ordered GaP0.5Sb0.5 [Cm, no. 8]
functional: r2SCANh
computed electronic band gap: 1.13 eV

Sn6SiO8 [F-43m, no. 216], at a pressure of 10 GPa
functional: HSE06
computed electronic band gap: 1.16 eV

NaAg3TiS4 [P-43m, no. 215]
functional: GW (G0W0@HSE06)
computed electronic band gap: 2.73 eV

Cd3BeSe4 [R3m, no. 160]
functional: PBEsol
computed electronic band gap: 0.78 eV

CaCd5P4 [P-3m1, no. 164], lattice parameters set to CaMg5P4 values
functional: HSE06
computed electronic band gap: 0.62 eV

HgZnCdSe3 [Cc], +1% uniaxial strain along [010]
functional: HSE06
computed electronic band gap: 1.06 eV

BeZnSe2 [R3m], +3% uniaxial strain along [0001]
functional: PBEsol
computed electronic band gap: 1.97 eV

Ca3SiO [Imma, no. 74]
functional: HISS
computed electronic band gap: 0.77 eV
measured: band gap = 0.87 eV (powder, diffuse reflectance)

Ba3SnS4 [Pmm2, no. 25], at a pressure of 8 GPa
functional: HSE06
computed electronic band gap: 1.50 eV

CaHfO3 [C2/m, no. 12]
functional: PBEsol
computed electronic band gap: 3.69 eV

Sb2TlO4F [C2/m, no. 12]
functional: HSE06
computed electronic band gap: 1.89 eV

ordered Sr0.5Ca0.5O2 [C2, no. 5], (001) in-plane biaxial strain of +1.5%
functional: HSE06
computed electronic band gap: 5.14 eV

ZnSb2S [R3m, no. 160]
functional: optB88-vdW
computed electronic band gap: 0.40 eV

Ir2PdIn3 [P4/mmm, no. 123]
functional: MS0
computed electronic band gap: 0.00 eV

RaIn2Br6 [R3, no. 146]
functional: HSE06+D3(BJ)
computed electronic band gap: 3.49 eV

MgCN2 [P6_3/mmc, no. 194]
functional: GW (G0W0@PBEsol)
computed electronic band gap: 6.11 eV

half-Heusler TiPtGe, +1.5% [110] uniaxial strain
functional: mBEEF
computed electronic band gap: 1.01 eV

Ba3RaPd2O6 [C2, no. 5]
functional: LDA
computed electronic band gap: 0.00 eV

TiNbZn [Imm2], on the lattice of TiNbAl
functional: HSE06
computed electronic band gap: 0.00 eV

Sr3Ag2Cd2P4 [P-3m1, no. 164]
functional: HSE06
computed electronic band gap: 0.70 eV

Zn3Al2S5Se [R3, no. 146], (0001) in-plane biaxial strain of -1.5%
functional: r2SCAN+D3(BJ)
computed electronic band gap: 3.03 eV

Mg3CdTeS3 [R3m, no. 160], uniaxial strain ∥ [11-20]: +1%, transverse dimensions constant
functional: HSE06
computed electronic band gap: 2.47 eV

ZnPbBi2 [I-42d], on the lattice of ZnSnBi2
functional: HSE06
computed electronic band gap: 0.00 eV

Nb3C2 [P-3m1, no. 164]
functional: PBEsol
computed electronic band gap: 0.00 eV